DFT results

Compound; Symmetry; Case; Method; Result; experiment
WC-type molybdenum mononitride; #187; biaxially strained by -1.5% in the (0001) plane; PBEsol; "lattice constant a 2.803 Å; lattice constant c 2.855 Å; density 9.399 g/cm³; mean distance to the nearest neighbour 2.158 Å; shortest distance from N to its first shell of neighbours 2.158 Å; longest distance from N to its first shell of neighbours 2.158 Å"; "unstrained MoN (Bh (WC type), P-6m2): a = 2.86, c = 2.8 Å; unstrained MoN (hexagonal): density = 9.2 g/cm³ (298 K)"
Eu3Pd5Si; #74; -; PBE+U; "lattice constant a 7.684 Å; lattice constant b 13.11 Å; lattice constant c 7.644 Å"; -
AgSbCl4; #12; biaxially strained by +3% in the (100) plane; PBE+D3(BJ); "lattice constant a 11.48 Å; lattice constant b 4.061 Å; lattice constant c 7.200 Å; density 3.731 g/cm³; mean distance to the nearest neighbour 2.683 Å; shortest distance from Cl to its first shell of neighbours 2.645 Å"; -
tin(II) bromide (SnBr2); #62; biaxially strained by -2.4% in the (001) plane; rev-vdW-DF2; "lattice constant a 8.263 Å; lattice constant b 4.098 Å; lattice constant c 10.79 Å; density 5.065 g/cm³; mean distance to the nearest neighbour 2.878 Å; shortest distance from Br to its first shell of neighbours 2.854 Å"; "SnBr2 (Pnma): a = 8.394, b = 4.237, c = 10.525 Å (X-ray powder diffraction, on the paper's own axes); unstrained SnBr2 (Pnma): density = 4.92 g/cm³"
cubic perovskite SrNbO3; -; -; PBEsol; "lattice constant a 4.018 Å; density 5.849 g/cm³; mean distance to the nearest neighbour 2.176 Å"; a = 4.02 Å (cubic perovskite)
W5Co; #65; -; PBEsol; "lattice constant a 3.165 Å; lattice constant b 13.01 Å; lattice constant c 4.360 Å; density 18.10 g/cm³; mean distance to the nearest neighbour 2.651 Å; shortest distance from W to its first shell of neighbours 2.647 Å"; -
Pb6S3SeTe2; #12; -; r²SCAN; "lattice constant a 22.76 Å; lattice constant b 4.380 Å; lattice constant c 7.564 Å; density 7.807 g/cm³; mean distance to the nearest neighbour 3.035 Å; β of the conventional cell 109.2 °"; -
CdZn3S4; P-43m; -; PBEsol; "lattice constant a 5.479 Å; density 4.410 g/cm³; mean distance to the nearest neighbour 2.355 Å"; -
LiF2H; #166; biaxially strained by -1% in the (0001) plane; PBE; "lattice constant a 3.001 Å; lattice constant c 13.29 Å; density 2.208 g/cm³; mean distance to the nearest neighbour 1.369 Å; shortest distance from Li to its first shell of neighbours 2.035 Å; longest distance from Li to its first shell of neighbours 2.035 Å"; "unstrained LiF2H (CsCl2I type, R-3m): a = 3.003, c = 13.186 Å; unstrained LiF2H (R-3m): density = 2.22 g/cm³"
Sr2SnZrO6; #25; under an applied pressure of 4 GPa; PBEsol; "lattice constant a 4.075 Å; lattice constant b 8.093 Å; lattice constant c 4.081 Å; density 5.936 g/cm³; mean distance to the nearest neighbour 2.176 Å; shortest distance from Sn to its first shell of neighbours 2.002 Å"; -
ordered Sn0.25Si0.75; #156; +3.6% [1-100] uniaxial strain; r²SCAN; "lattice constant a 4.125 Å; lattice constant c 6.658 Å; density 3.514 g/cm³; mean distance to the nearest neighbour 2.430 Å; shortest distance from Sn to its first shell of neighbours 2.542 Å; longest distance from Sn to its first shell of neighbours 2.611 Å"; -
FeNiB2; P21/m; +0.8% uniaxial strain along [001]; PBEsol; "lattice constant a 3.916 Å; lattice constant b 3.005 Å; lattice constant c 5.241 Å; density 7.334 g/cm³; mean distance to the nearest neighbour 1.945 Å; shortest distance from Fe to its first shell of neighbours 2.080 Å"; -
cubic perovskite CsHgF3; -; -; PBE; "lattice constant a 4.673 Å; density 6.356 g/cm³; mean distance to the nearest neighbour 2.530 Å"; a = 4.57 Å (cubic perovskite)
NaLi2FeO3; #136; -; PBE+U; "lattice constant a 9.167 Å; lattice constant c 3.881 Å"; -
PtAgCuAl; #47; +3.6% [001] uniaxial strain; PBE; "lattice constant a 3.544 Å; lattice constant b 3.910 Å; lattice constant c 4.329 Å; density 10.89 g/cm³; mean distance to the nearest neighbour 2.638 Å; shortest distance from Cu to its first shell of neighbours 2.638 Å"; -
In2Ga2N3As; #6; -0.75% [100] uniaxial strain; PBE; "lattice constant a 5.820 Å; lattice constant b 3.590 Å; lattice constant c 6.295 Å; density 6.137 g/cm³; mean distance to the nearest neighbour 2.076 Å; shortest distance from N to its first shell of neighbours 1.955 Å"; -